Simulation summary

compound, space group, method, result, measured
CrMoO3, R3c, r2SCAN+U, magnetization M 0.00 μB per atom, -
Mn2CoH5, I4mm, r²SCAN, largest local moment 3.80 μB; μ0M 0.00 T; ferromagnetic stabilization energy relative to the lowest competing magnetic order -188 meV per magnetic atom, -
KPdF3, Pm-3m, r²SCAN, ρ 4.34 g cm⁻³; energy above the convex hull of competing phases -20 meV per atom; E_coh per atom 3.64 eV/atom, "KPdF3 (orthorhombic, GdFeO3 type, Pnma): density = 4.4 g/cm³ (calculated from X-ray cell)"
Ba3SrO4, I4/mmm, r²SCAN, magnetization M 0.00 μB per atom, -
CsCl-type CsI, Pm-3m, PBEsol's harmonic phonons, zero-point correction to Eg excluding lattice expansion -117 meV; fixed-cell bandgap shift ΔEg at T = 300 K -408 meV, -
TaCo3, P6_3/mmc, r²SCAN, volume per atom 11.8 Å³/atom, TaCo3 (Pm-3m): volume = 12.36 Å³/atom (diffraction)
MgFe2Cu6Ge4, P6/mmm, r²SCAN, volume per atom 13.9 Å³/atom, -
EuTiNbO6, P212121, r²SCAN, computed minimum direct band gap 0.59 eV, -